tetradymite-type Bi2Te2Se (space group R-3m) was studied in r²SCAN+rVV10, where its formation energy equals -0.3 eV/atom. Measurements on it find a formation enthalpy of -102 kJ/mol, or -0.211 eV per atom (at 298 K, by electromotive force measurements).